Calculated properties

intermetallic Sr2AgZn7 [P-4m2, tetragonal] by r²SCAN => unscreened Drude plasma frequency ħω_p 5.38 eV, lowest principal unscreened plasma frequency 4.55 eV, ħω of the lowest plasmon 10.42 eV, quasi-static Q_LSPR (−ε_1/ε_2) at 633 nm 1.4, solar-weighted absorptance of an optically thick sample 24 %, light transmittance τ_v of a 10 nm layer 32 %
intermetallic Nb11Ru [Immm, orthorhombic] by r²SCAN => interband contribution to ε_2 at 3 eV 19, interband contribution to ε_2 at 5 eV 19
potassium magnesium chloride KMgCl3 [P4/mbm, tetragonal] by r²SCAN => ab-plane hole mass 2.8 m_0, c-axis hole effective mass 1.0 m_0
Fe3Al2Si3O12 [Cc] by r2SCAN+U => Fe 3d PDOS per atom integrated over occupied states 6.2, occupied Fe 3d band centre relative to the VBM -3.38 eV, Al 3p PDOS per atom integrated over occupied states 0.7, occupied Al 3p band centre relative to the VBM -6.27 eV, Si 3p PDOS per atom integrated over occupied states 0.9, occupied Si 3p band centre relative to the VBM -6.07 eV
calcium palladium oxide Ca5PdO6 [C2/m, monoclinic] by r²SCAN => shortest Ca–O bond length 2.35 Å, shortest Pd–O bond length 2.37 Å
CsPO2Cl2 [Pnma, orthorhombic] by r²SCAN => ΔE_hull 0.0 meV/atom, E_coh per atom 3.98 eV per atom, crystallographic density D_x 3.10 g/cc
Ca12Ag6In [Im-3] by r²SCAN => absorption cross section per unit volume of a small sphere in water from 400 to 700 nm 43 μm²/μm³, absorption cross section per unit volume of a small sphere in water from 700 to 1350 nm 6.7 μm²/μm³
Y6Cu5Ga [Cmmm] by r²SCAN => product of resistivity and electron mean free path along the least favourable axis 20.4 ×10⁻¹⁶ Ω m²
lanthanum ruthenium palladium carbide La8RuPd2C [P2/m, monoclinic] by r²SCAN => interband contribution to ε_2 at 3 eV 11, interband contribution to ε_2 at 5 eV 5.4
Hg(ClO4)2·6H2O [P-3m1, trigonal] by r2SCAN+rVV10 => volume per atom 10 Å^3/atom
calcium tantalum oxide Ca4Ta2O9 [Pbcn, orthorhombic] by r²SCAN => m*_DOS (electrons) 4.5 m_0, conduction band effective density of states N_c at room temperature 2.4e+20 cm^-3, energy offset of the second conduction band from the first 0.00 eV, effective mass (holes) 14 m_0, DOS effective mass m*_DOS (holes) 11 m_0, 300 K effective density of valence-band states N_V 8.8e+20 cm^-3
Ba2Si2Te5 [Pna21] by r2SCAN+rVV10 => c-axis hole effective mass 1.1 m_0, hole effective mass along the b axis 1.3 m_0, a-axis hole mass m_h,a 3.7 m_0
Cs6AuH2Br3 [C2/m, monoclinic] by r2SCAN+rVV10 => Cs 5p PDOS per atom integrated over occupied states 6.0, occupied Cs 5p band centre relative to the VBM -8.01 eV, Au 5d PDOS per atom integrated over occupied states 10, occupied Au 5d band centre relative to the VBM -1.88 eV, H 1s PDOS per atom integrated over occupied states 1.6, occupied H 1s band centre relative to the VBM -0.07 eV
cesium lanthanum fluoride Cs3LaF6 [C2/m, monoclinic] by r²SCAN => energy separation between the two highest valence bands 0.01 eV
juangodoyite Na2Cu(CO3)2 [P21/c, monoclinic] by r²SCAN => volume per atom 12 Å^3/atom [experiment: volume = 11.52 Å³/atom (120 K, diffraction)]
C14H12CoF2O6 [P21/c, monoclinic] by HSE => theoretical band gap 4.2 eV
LaPdIn6 [P4/mmm] by r²SCAN => ε_1 at 633 nm -2.6, ε_2 at 633 nm 29
ruthenium gallium germanide Ru6Ga5Ge [Cmmm, orthorhombic] by r²SCAN => plasma frequency ω_p 6.38 eV, RMS Fermi velocity 5.03 ×10⁵ m/s, ρ·λ 7.30 ×10⁻¹⁶ Ω m², minimum unscreened plasma frequency 5.79 eV, maximum plasma energy ħω_p 6.76 eV, figure of merit ρλ along the optimal transport axis 6.66 ×10⁻¹⁶ Ω m²
LaZn2GaGe [Imm2] by r²SCAN => plasma frequency ω_p 3.49 eV, RMS Fermi velocity 6.44 ×10⁵ m/s, ρ·λ 27.6 ×10⁻¹⁶ Ω m², minimum unscreened plasma frequency 2.44 eV, maximum plasma energy ħω_p 4.13 eV, figure of merit ρλ along the optimal transport axis 20.5 ×10⁻¹⁶ Ω m²
SrAg2SnSe3S [P1, triclinic] by r2SCAN+rVV10 => principal EFG component V_zz at the Sr site -1.96 ×10²¹ V/m², Sr-site field-gradient asymmetry parameter 0.35, Sr quadrupolar coupling constant C_Q (absolute value) 14.5 MHz, Sr NQR frequency ν_NQR (highest line) 2.39 MHz, principal EFG component V_zz at the Sn site -1.45 ×10²¹ V/m², Sn-site field-gradient asymmetry parameter 0.85
intermetallic Sr2NiCuSn4 [Amm2, orthorhombic] by r²SCAN => volume per atom 25 Å^3/atom
lithium bismuth titanium oxide LiBiTi2O6 [R3, rhombohedral] by HSE => theoretical smallest direct band-gap energy E_g,dir 4.08 eV, theoretical E_g (with SOC) 3.70 eV, theoretical direct band gap with SOC 3.76 eV
Ca4Cu3Al [Pmm2] by r²SCAN => interband contribution to ε_2 at 0.5 eV 83, interband contribution to ε_2 at 0.75 eV 41, interband contribution to ε_2 at 1 eV 24, interband contribution to ε_2 at 1.25 eV 16, interband contribution to ε_2 at 1.5 eV 13, interband contribution to ε_2 at 2 eV 8.3
BaHfSi2O7 [C2, monoclinic] by r²SCAN => shortest Si–O bond length 1.61 Å, shortest Hf–O bond length 2.04 Å, shortest Ba–O bond length 2.52 Å
AgCu2GeS4 [I-42m, tetragonal] by r²SCAN => principal EFG component V_zz at the Ag site 4.15 ×10²¹ V/m², Ag-site field-gradient asymmetry parameter 0.00, principal EFG component V_zz at the Cu site -0.31 ×10²¹ V/m², Cu-site field-gradient asymmetry parameter 0.00, Cu quadrupolar coupling constant C_Q (absolute value) 1.64 MHz, Cu NQR frequency ν_NQR (highest line) 0.819 MHz
lanthanum scandium nickel silicide LaScNi2Si2 [P-3m1, trigonal] by r²SCAN => theoretical band gap 0.0 eV
Ca2Mg2GeSi [P4mm] by r2SCAN shifted to the HSE06 gap => theoretical onset–gap separation (E_onset − E_gap) 0.11 eV, E_onset (direct absorption, α = 10/μm) 1.90 eV, direct contribution to the absorption coefficient at 589 nm 34 per μm, maximum theoretical PV efficiency for a 0.5-micrometer-thick absorber (direct absorption only) 13.6 %
rubidium potassium molybdenum sulfide RbKMoS4 [P21/m, monoclinic] by r2SCAN+rVV10 => occupied S 3p band centre relative to the VBM -1.82 eV
intermetallic Ca3Mg2 [P4/mbm, tetragonal] by r²SCAN => absorption cross section per unit volume of a small sphere in water from 400 to 700 nm 74 μm²/μm³, absorption cross section per unit volume of a small sphere in water from 700 to 1350 nm 2.7 μm²/μm³
intermetallic ScNiPt2 [P4/mmm, tetragonal] by r²SCAN => interband contribution to ε_2 at 3 eV 23, interband contribution to ε_2 at 5 eV 7.6
barium tin germanide Ba2SnGe3 [Fmmm, orthorhombic] by r²SCAN => interband contribution to ε_2 at 0.5 eV 43, interband contribution to ε_2 at 0.75 eV 33, interband contribution to ε_2 at 1 eV 19, interband contribution to ε_2 at 1.25 eV 13, interband contribution to ε_2 at 1.5 eV 11, interband contribution to ε_2 at 2 eV 9.3
C4H4CuN2O4Re [P21/c] by r2SCAN+rVV10 => shortest C–H bond length 1.08 Å, shortest C–N bond length 1.34 Å, shortest Re–O bond length 1.72 Å, shortest Cu–N bond length 1.90 Å